Computed values

Task: estimate the DFT (r2SCAN) result for TmMg₅Tl₃ (Amm2, #38).
Answer: E_f -0.15 eV/atom

Q: What does DFT (r2SCAN) give for VWN₂ (R3m, #160)?
A: The E_f is -0.84 eV/atom.

Q: What does r2SCAN+U give for VF₂ (vanadium(II) fluoride) (P2₁2₁2, #18)?
A: The E_f is -2.98 eV/atom.

When YMg2 (P63/mmc) is measured, the formation enthalpy is -42.61 kJ/mol (calorimetry).
Task: estimate the DFT (r2SCAN) result for C14 YMg₂.
Answer: E_f -0.11 eV/atom

Task: estimate the DFT (r2SCAN) result for EuZnSn (P63/mmc).
Answer: E_f -0.62 eV/atom

Q: What does DFT-PBE give for Cs₂Na₂Te (P6₃/mmc, #194)?
A: The E_f is -0.53 eV/atom.

Q: What does r2SCAN+rVV10 give for TlRaO₂Br (Cmcm, #63)?
A: The E_f is -1.68 eV/atom.

Q: What does r2SCAN+rVV10 give for U6Ni6Sb5As3 (R3)?
A: The E_f is -0.69 eV/atom.

Task: estimate the r2SCAN+rVV10 result for Pb4InTe5 (I4/mmm).
Answer: E_f -0.45 eV/atom

Task: estimate the r2SCAN+rVV10 result for Tl3ZnBr5 (Pnma).
Answer: E_f -0.98 eV/atom

Task: estimate the r2SCAN+rVV10 result for NaRhI4 (P2/c).
Answer: E_f -0.61 eV/atom

Q: What does DFT (r2SCAN) give for BaMn2N2 (P-3m1)?
A: The E_f is -0.57 eV/atom.

Q: What does DFT (r2SCAN) give for Cs3Sc2Sb3 (P-62m)?
A: The E_f is -0.57 eV/atom.

Q: What does DFT (r2SCAN) give for NbGa3 (I4/mmm)?
A: The E_f is -0.35 eV/atom.

Task: estimate the r2SCAN+U result for TlNbF₆ (Fm3̄m, #225).
Answer: E_f -3.08 eV/atom

Q: What does r2SCAN+U give for NaV₂F₆ (P4₂nm, #102)?
A: The E_f is -3.12 eV/atom.